{"compound": "CsRbF2", "space_group": "P4/mmm", "method": "PBEsol", "bulk modulus B [GPa]": 33}
{"compound": "Hf2Ta3NbN6", "space_group": "P-6m2", "method": "PET-OMAD-S (machine-learned potential)", "bulk modulus B [GPa]": 284}
{"compound": "MnCu2Ga", "space_group": "Fm-3m, no. 225", "method": "r²SCAN", "minimum optical phonon frequency ω_min at the Γ point (imaginary modes negative) [cm-1]": 146.1}
{"compound": "InAl3N4", "space_group": "Pm, no. 6", "method": "HSE06", "calculated direct band gap [eV]": 3.377}
{"compound": "Y2SbTe", "space_group": "P4/mmm, no. 123", "method": "PBEsol", "elastic modulus C13 [GPa]": 14.27, "elastic modulus C33 [GPa]": 177.8, "elastic modulus C44 [GPa]": 21.94, "unscreened plasma energy averaged over polarisation directions [eV]": 4.415, "basal-plane Drude plasma energy ħω_p [eV]": 4.393, "Drude plasma energy ħω_p along the c axis [eV]": 4.460}
{"compound": "W3Fe", "space_group": "Cmmm, no. 65", "method": "HSE06", "minimum optical phonon frequency ω_min at the Γ point (imaginary modes negative) [cm-1]": 87.82}
{"compound": "W3Ti", "space_group": "Ama2", "method": "r²SCAN", "formation energy [eV per atom]": 0.07}
{"compound": "CrCoNi2", "space_group": "P4/mmm, no. 123", "system": "lattice parameters set to CrCoPt2 values", "method": "HSE06", "remark": "without LO-TO splitting", "highest Γ-point phonon frequency [cm-1]": 233}
{"compound": "SrCa2Tl2As4", "space_group": "C2/m, no. 12", "method": "HSE06", "calculated direct band gap [eV]": 0.608}
{"compound": "AlSbF6", "space_group": "C2/m, no. 12", "method": "LDA", "calculated bandgap [eV]": 4.53}
{"compound": "SrPdSn2Si", "space_group": "I4mm, no. 107", "method": "HSE06", "elastic modulus C33 [GPa]": 108.4, "elastic modulus C44 [GPa]": 37.77, "Poisson's ratio from the Hill-averaged bulk and shear moduli": 0.306, "longitudinal wave speed cL in a polycrystal [km/s]": 4.194, "transverse elastic wave velocity in the polycrystal [km/s]": 2.216, "Debye temperature derived from elastic moduli [K]": 258.1}
{"compound": "2H delafossite copper aluminum oxide", "system": "biaxially strained by -3.6% in the (11-20) plane", "method": "r²SCAN", "calculated bandgap [eV]": 2.57}
{"compound": "ScPdCuGe2", "space_group": "I-4m2, no. 119", "system": "biaxially strained by -1.2% in the (001) plane", "method": "WC", "average DOS within approximately ±0.2 eV of the Fermi level [states/eV per atom]": 0.367, "E_strained − E_unstrained [meV per atom]": 2.092, "direction-averaged in-plane stress σip (positive for tension) [GPa]": -1.885}
{"compound": "BaSrMgB2O6", "space_group": "Cm", "method": "MACE-MPA-0 (machine-learned potential)", "bulk modulus B [GPa]": 79}
{"compound": "NaLi2LaP2", "space_group": "P-3m1, no. 164", "method": "PBEsol", "effective mass of electrons [m_e]": 0.41}
{"compound": "MgNiP", "space_group": "P-6m2, no. 187", "method": "PBEsol", "Debye temperature derived from elastic moduli [K]": 450.3}
{"compound": "Mo", "space_group": "Im-3m", "experiment": "resistivity = 5.34 μΩ cm (polycrystal, 293 K, handbook value)", "method": "r²SCAN", "room-temperature resistivity [μΩ-cm]": 5.4}
{"compound": "ZrTiRuN3", "space_group": "P312, no. 149", "method": "HISS", "average DOS within approximately ±0.4 eV of the Fermi level [states/eV per atom]": 0.202}
{"compound": "B4N3P", "space_group": "Pm", "method": "PET-OMat-S (machine-learned potential)", "formation energy [eV per atom]": -0.60}
{"compound": "Y2Ru2Ga", "space_group": "Immm, no. 71", "method": "SevenNet-0 (machine-learned potential)", "mean atomic volume [Å³ per atom]": 20.5}
{"compound": "Ta5Mo", "space_group": "P4/mmm, no. 123", "method": "PBEsol", "elastic modulus C33 [GPa]": 311.2, "elastic modulus C44 [GPa]": 49.71, "Poisson's ratio from the Hill-averaged bulk and shear moduli": 0.370, "longitudinal wave speed cL in a polycrystal [km/s]": 4.316, "transverse elastic wave velocity in the polycrystal [km/s]": 1.961, "Debye temperature derived from elastic moduli [K]": 254.9}
{"compound": "TiPdAl", "space_group": "P6_3/mmc, no. 194", "system": "biaxially strained by +1% in the (0001) plane", "method": "OFR2", "mean atomic volume [Å³ per atom]": 15.2}
{"compound": "Ca2Cu2SbAs", "space_group": "Imma, no. 74", "method": "SevenNet-l3i5 (machine-learned potential)", "shear modulus (VRH average) [GPa]": 19.53, "E_VRH [GPa]": 51.12, "highest Γ-point phonon frequency of the simulation cell [cm-1]": 184.7, "alloy formation enthalpy from the P4/nmm parent compounds CaCuAs and CaCuSb [meV per atom]": 23.65, "Poisson's ratio from the Hill-averaged bulk and shear moduli": 0.309, "longitudinal wave speed cL in a polycrystal [km/s]": 3.693}
{"compound": "LaCu4In2", "space_group": "I4/mmm, no. 139", "method": "PBEsol", "remark": "without LO-TO splitting", "highest Γ-point phonon frequency [cm-1]": 249}
{"compound": "Al2NP", "space_group": "R3m, no. 160", "system": "biaxially strained by -3% in the (0001) plane", "method": "rSCAN", "E_strained − E_unstrained [meV per atom]": 22.89, "direction-averaged in-plane stress σip (positive for tension) [GPa]": -7.729}
{"compound": "TaNiPtZn", "space_group": "F222, no. 22", "method": "HSE06", "average DOS within approximately ±0.4 eV of the Fermi level [states/eV per atom]": 0.504}
{"compound": "Mo2Si2C", "space_group": "P6_3/mmc, no. 194", "system": "lattice parameters set to Mo2Ga2C values", "method": "BEEF-vdW", "average DOS within approximately ±0.2 eV of the Fermi level [states/eV per atom]": 0.619}
{"compound": "Na4AuHCl2", "space_group": "P2/m, no. 10", "method": "r²SCAN", "mean atomic volume [Å³ per atom]": 22.0}
{"compound": "MoS3 (molybdenum trisulfide)", "space_group": "Imma, no. 74", "system": "biaxially strained by -2% in the (001) plane", "method": "LDA", "calculated bandgap [eV]": 0.00}
{"compound": "AlB2N3", "space_group": "I-4m2, no. 119", "system": "biaxially strained by +1.5% in the (110) plane", "method": "PBEsol", "mean atomic volume [Å³ per atom]": 7.4}
{"compound": "TaTiMoP3", "space_group": "R3, no. 146", "method": "PBEsol", "mean atomic volume [Å³ per atom]": 14.8}
{"compound": "CdHg2ZnTeS3", "space_group": "Amm2, no. 38", "method": "PET-MAD-S 1.6 (machine-learned potential)", "mean atomic volume [Å³ per atom]": 26.4}